Calculated properties

- ZnSiN2 (11-20) (space group #160), 9.2 Å thick film: PBE electron affinity 4.18 eV
- SnGeSi4 (space group P3m1), (11-20) surface, 8.1 Å film, hydrogen-capped: r2SCAN electron affinity 3.38 eV
- ordered In0.25Ga0.25Al0.5P (010) (space group #8), 7.9 Å thick film: PBE electron affinity 4.19 eV
- NbVO4 (010) (space group #14), 4.7 Å thick film: PBE electron affinity 4.95 eV
- half-Heusler NiTiSi (110), 7.8 Å thick film: PBE electron affinity 3.94 eV
- Ga5AlSe6, two-dimensional crystal: HSE06@PBE (remark: doubtful) electron affinity 3.42 eV
- SnBaS2 (010) (space group #14), 18.1 Å thick film: HSE06@PBE electron affinity 1.78 eV
- NbYO4 (001) (space group #13), 5.3 Å thick film: RPBE electron affinity 2.72 eV
- Bi3SbS6, two-dimensional crystal: PBEsol+D3(BJ) (remark: doubtful) electron affinity 5.54 eV
- θ-Al2O3 (space group C2/m), (001) surface, 5.5 Å film: BLYP electron affinity 3.35 eV; vs experiment: Al2O3 (amorphous): electron affinity 3 eV
- Pb4Te3Se, sheet: rev-vdW-DF2 (remark: doubtful) electron affinity 3.27 eV
- B1 RbCl (001), 13.1 Å thick film: PBEsol electron affinity 1.25 eV; vs experiment: RbCl (Fm-3m): electron affinity 0.5 eV (film, photoelectric yield with synchrotron radiation)
- rocksalt PbSe (001) (space group #225), 9.1 Å thick film: PBEsol electron affinity 3.78 eV; vs experiment: PbSe (Fm-3m): electron affinity 4.2 eV
- t-Te (0001), 6.0 Å thick film: RPBE+D3 electron affinity 5.21 eV; vs experiment: Te (P3121): electron affinity 4.6 eV
- ordered Hf0.5Ti0.5O2 (100) (space group #12), 15.4 Å thick film: r2SCAN+rVV10 electron affinity 3.61 eV
- ordered In0.8Al0.2P0.4As0.6 (100) (space group #5), 14.0 Å thick film: PBE electron affinity 3.31 eV
- GeC, neutral C-on-Ge antisite defect (CGe) in a sheet, 32 atoms per supercell: RPBE+D3 electron affinity 3.07 eV
- zincblende BiIn (110), 11.9 Å thick film: PBEsol electron affinity 4.11 eV
- HgMn2S3 (100) (space group #44), 4.1 Å thick film: revPBE electron affinity 3.88 eV
- WZnO4 (space group #15), two-dimensional crystal, 2-layer-thick film: optB86b-vdW electron affinity 4.40 eV
- beta-Ga2O3 (space group C2/m), (100) surface, 17.9 Å film: PBE electron affinity 4.81 eV; vs experiment: electron affinity 4 eV (single crystal, (100) face, photoemission spectroscopy)
- GeSiO4 (space group P21/c), (001) surface, 4.7 Å film: PBE+D3(BJ) electron affinity 4.01 eV
- GaBN2 (space group P3m1), (11-20) surface, 5.7 Å film: r2SCAN+rVV10 electron affinity 3.16 eV
- ordered Ga0.8Al0.2As0.8Sb0.2 (010) (space group #8), 6.1 Å thick film: PBEsol electron affinity 4.89 eV